formula & space group & system & theory & remark & result & experiment \\
\hline
RhPt$_{2}$Pd$_{8}$(0 0 1) slab & #12 & d$_{slab}$ = 11.8 Å & HSE & - & density of electronic states g(E) within roughly 0.2 eV on either side of the Fermi level 1.091 states/eV per atom & - \\
La$_{2}$Ru$_{2}$Al(1 0 0) slab & #71 & d$_{slab}$ = 4.0 Å & MVS & - & density of electronic states g(E) within roughly 0.2 eV on either side of the Fermi level 0.711 states/eV per atom & - \\
LaHfAu$_{2}$Ga$_{2}$(11$\bar{2}$0) slab & #187 & d$_{slab}$ = 8.9 Å & SG4 & - & density of electronic states g(E) within roughly 0.2 eV on either side of the Fermi level 0.872 states/eV per atom & - \\
ScTi$_{2}$Ga$_{4}$(1 0 1) slab & #139 & d$_{slab}$ = 4.2 Å & r2SCAN+SOC & - & density of electronic states g(E) within roughly 0.2 eV on either side of the Fermi level 1.493 states/eV per atom & - \\
Li$_{2}$HgHF$_{6}$ & #12 & - & r2SCAN+SOC & - & density of electronic states g(E) within roughly 0.2 eV on either side of the Fermi level 0.317 states/eV per atom & - \\
Mg$_{2}$AuAg(1 1 0) slab & #225 & d$_{slab}$ = 13.8 Å & r2SCAN+SOC & - & density of electronic states g(E) within roughly 0.2 eV on either side of the Fermi level 0.327 states/eV per atom & - \\
Pd7Ni5 & - & (100) film, about 11 Å thick & r²SCAN & - & density of electronic states g(E) within roughly 0.2 eV on either side of the Fermi level 0.811 states/eV per atom; degree of spin polarisation around E$_{F}$ -53.82 %; max. atomic spin moment m$_{s}$ 1.117 μB & - \\
Y$_{5}$Ir$_{4}$Ni(1 1 0) slab & #123 & d$_{slab}$ = 9.4 Å & HISS & - & density of electronic states g(E) within roughly 0.2 eV on either side of the Fermi level 0.449 states/eV per atom & - \\
Sn$_{3}$AsTe$_{2}$ & - & (110) film, approximately 12 Å thick, indexed in the ordered unit cell, with Pb on the outermost Sn sites & HSE & doubtful & density of electronic states g(E) within roughly 0.2 eV on either side of the Fermi level 0.345 states/eV per atom & - \\
HoTiGe & #129 & - & r²SCAN & - & density of electronic states g(E) within roughly 0.2 eV on either side of the Fermi level 0.736 states/eV per atom; degree of spin polarisation around E$_{F}$ -0.59 %; max. atomic spin moment m$_{s}$ 4.093 μB & ordered moment = 10 μB (for Ho, at 2 K, by neutron diffraction, on a powder) \\
CoPtNi$_{2}$ & #119 & - & r²SCAN & doubtful & density of electronic states g(E) within roughly 0.2 eV on either side of the Fermi level 0.998 states/eV per atom; Fermi-surface average of v$_{F}$ 2.898 10⁵ m/s & - \\
YbPb$_{3}$(1 1 1) slab & #221 & d$_{slab}$ = 8.3 Å & GGA-PBEsol & doubtful & density of electronic states g(E) within roughly 0.2 eV on either side of the Fermi level 0.889 states/eV per atom & - \\